First-principles data

Cs2LiVS4 in Fddd was studied in r2SCAN, where its average volume per atom equals 31.3 Å^3/atom. Measurements on it find a volume of 29.98 Å³/atom (diffraction). Within PET-OMat-S (machine-learned potential), AgCuSn2 in P-6m2 is found to have an average volume per atom of 21.7 Å^3/atom. Within AM05, MoSi2-type Au2Al is found to have an average volume per atom of 16.0 Å^3/atom. Within r2SCAN, Hf3Zr2N5 in C2/m is found to have an average volume per atom of 11.7 Å^3/atom. Within PBE, ZrTa2TiSi4 in Pmm2 (under uniaxial strain of +0.75% in the [010] direction) is found to have an average volume per atom of 16.2 Å^3/atom. Rb2AgInBr6 in Fm-3m ((001) plane strained biaxially by +1.2%) was studied in PBEsol, where its average volume per atom equals 32.5 Å^3/atom. CsLuTi2O6 in Amm2 (at a pressure of 1.5 GPa) was studied in revTPSS, where its average volume per atom equals 12.1 Å^3/atom. SnGeO4 in P21/c ((001) plane strained biaxially by -0.5%) was studied in PET-OMat-S (machine-learned potential), where its average volume per atom equals 11.1 Å^3/atom. Within BLYP, Pb2TiSnO6 in Fm-3m (under uniaxial strain of -1% in the [110] direction) is found to have an average volume per atom of 13.8 Å^3/atom. TaSbO5 in I4mm (at 6 GPa) was studied in PBEsol, where its average volume per atom equals 17.7 Å^3/atom. Within PET-OMat-S (machine-learned potential), δ′-Ti2N ((001) plane strained biaxially by -3%) is found to have an average volume per atom of 12.2 Å^3/atom. In the lab, unstrained Ti2N (I41/amd) shows a volume of 12.58 Å³/atom (diffraction). Within PET-OMat-S (machine-learned potential), ScBN2 in P-3m1 is found to have an average volume per atom of 8.5 Å^3/atom. Within PBE, CdZnTe2 in P3m1 is found to have an average volume per atom of 32.8 Å^3/atom. Within revPBE, Ni2AuBi in Fm-3m is found to have an average volume per atom of 16.2 Å^3/atom. In2GaAl2P5 in Cm ((100) plane strained biaxially by +0.75%) was studied in GFN1-xTB (tight binding), where its average volume per atom equals 23.5 Å^3/atom. Within GFN1-xTB (tight binding), WMoS4 in P-6m2 (-1.5% biaxial strain in the (0001) plane) (remark: doubtful: it relaxed to a cell whose proportions differ from the given one's by over 8%) is found to have an average volume per atom of 16.9 Å^3/atom.